Measurements on CrVO4 (CrVO4 type, Cmcm) find an ordered moment of 2.1 μB (for Cr, neutron diffraction). DFT-r2SCAN gives chromium vanadate (C2) a largest atomic magnetic moment of 2.31 μB, a saturation magnetic polarisation J$_{s}$ of 0.54 T and an energy change from FM to the most stable non-FM ordering of 13 meV per magnetic atom.
DFT-r2SCAN gives intermetallic MnIr$_{2}$Al$_{4}$ (I4$_{1}$/amd) a formation energy of -0.83 eV per atom.
DFT-r2SCAN predicts that Ta2CoRu (Fm-3m) has a formation energy of -0.23 eV per atom.
In experiments on GaSe (P63/mmc), the band gap is 2.0 eV. r²SCAN+rVV10 predicts that β-GaSe (P63/mmc) has a calculated bandgap energy of 1.47 eV.